First-principles data

Calculations on AlNiNbTa (F-43m, cubic) (in the TaMoNiAl lattice) with PBEsol yield a bulk modulus of 203 GPa.
Calculations on C26H8Br2F14N2O4 (P-1, triclinic) with HSE06+D3(BJ) yield a bulk modulus of 9 GPa.
With PBEsol, we obtain for Zn3Mg3Ni4Sr2 (P2/m, monoclinic) a bulk modulus of 68 GPa.
With HSE06, we obtain for BeCaPH (P3m1, trigonal) a bulk modulus of 74 GPa.
With PBEsol, we obtain for NiFeY2Ge4 (Amm2, orthorhombic) a bulk modulus of 113 GPa.
Calculations on In2Al4N5As (P3m1) with PET-OMat-S (machine-learned potential) yield a bulk modulus of 129 GPa.
With SevenNet-l3i5+D3(BJ) (machine-learned potential), we obtain for PtSr2H4 (I4/mmm, tetragonal) a bulk modulus of 42 GPa.
With PET-OMAD-S (machine-learned potential), we obtain for Mg2BeSSe2 (Imm2, orthorhombic) a bulk modulus of 58 GPa.
With SevenNet-l3i5 (machine-learned potential), we obtain for TiPtO4 (P2/m) a bulk modulus of 234 GPa.
With PET-OMat-S (machine-learned potential), we obtain for SnCo2Hf (P42/mmc, tetragonal) a bulk modulus of 134 GPa.
Calculations on Pt5PbGe (P4/mmm) with r²SCAN yield a bulk modulus of 194 GPa.
Calculations on Al5NiCoTa (Pmm2, orthorhombic) with r²SCAN yield a bulk modulus of 151 GPa.
Calculations on Ne (Fm-3m, cubic) with rVV10 yield a bulk modulus of 3 GPa. Experiment gives Ne (solid) a bulk modulus of 1.1 GPa (temperature above 0 K).
With r²SCAN, we obtain for Co3Fe (I4/mmm, tetragonal) a bulk modulus of 201 GPa.
Calculations on CrTlCs2F6 (Fm-3m, cubic) with HSE06 yield a bulk modulus of 35 GPa.
Calculations on Al5Pt2Nb (I4/mmm, tetragonal) with r²SCAN yield a bulk modulus of 147 GPa.
With MACE-MPA-0 (machine-learned potential), we obtain for Cd2Mg2S3Se (Cmm2, orthorhombic) a bulk modulus of 50 GPa.
Calculations on AuCu2AsSe4 (P-42m) with PET-OMAD-S (machine-learned potential) yield a bulk modulus of 56 GPa.
Calculations on fergusonite NbLaO4 (C2/c, monoclinic) with PET-OMat-S (machine-learned potential) (remark: doubtful: the cell is unstable against strain in DFT) yield a bulk modulus of 109 GPa. Experimentally, it has a bulk modulus of 111 GPa (high-pressure study to 3.3 GPa).
With r²SCAN, we obtain for PbMn3 (P63/mmc, hexagonal) (P = 2 GPa) a bulk modulus of 63 GPa.
With rVV10, we obtain for MnGeO4 (C2/m, monoclinic) a bulk modulus of 75 GPa.
Calculations on SnAu2Pd2 (P3m1, trigonal) with MACE-MPA-0 (machine-learned potential) yield a bulk modulus of 104 GPa.
Calculations on Fe3Pd2Co2 (I4mm, tetragonal) with PET-OMat-S (machine-learned potential) (remark: doubtful: it relaxed to a cell whose proportions differ from the given one's by over 8%) yield a bulk modulus of 174 GPa.
With r²SCAN, we obtain for AlAuV4B2 (P-6m2, hexagonal) a bulk modulus of 174 GPa.
Calculations on CrCoAl (I4mm) with MACE-MPA-0 (machine-learned potential) (remark: doubtful: it relaxed to a cell whose proportions differ from the given one's by over 8%) yield a bulk modulus of 136 GPa.
With r²SCAN, we obtain for VSi4 (Im-3m, cubic) a bulk modulus of 131 GPa.
Calculations on NbSnBaNaO6 (F-43m, cubic) with PBEsol yield a bulk modulus of 169 GPa.
With PBEsol, we obtain for ScCsTe2 (P63/mmc, hexagonal) a bulk modulus of 32 GPa.
Calculations on CuAg2FrS2 (C2/m, monoclinic) with PET-MAD-S 1.6 (machine-learned potential) (remark: doubtful: it relaxed to a cell whose proportions differ from the given one's by over 8%) yield a bulk modulus of 12 GPa.
With r²SCAN, we obtain for Co8MoNb2Ta (P3m1, trigonal) a bulk modulus of 213 GPa.
With MACE-MPA-0 (machine-learned potential), we obtain for AuBa2O2I (R-3m, rhombohedral) a bulk modulus of 39 GPa.
With SOGGA11, we obtain for B2NP (Pmn21) a bulk modulus of 237 GPa.